First-principles data

According to AM05, Bi₂MgO₆Sn (R3) has a theoretical electronic band gap of 2.9 eV.
At the HSE06@PBE level, Al₂O₅Si (C2/c) shows a theoretical electronic band gap of 7.9 eV. Measurements on Al2O5Si (Pnma) find a band gap of 9.1 eV (single crystal, XPS valence edge plus core-level electron energy loss onset).
According to B3LYP, cubic K2TeCl6 (Fm-3m) (at 4 GPa) has a theoretical electronic band gap of 3.2 eV.
At the GW (G0W0 from PBE) level, GePtZr (F4̄3m) shows a theoretical electronic band gap of 1.4 eV.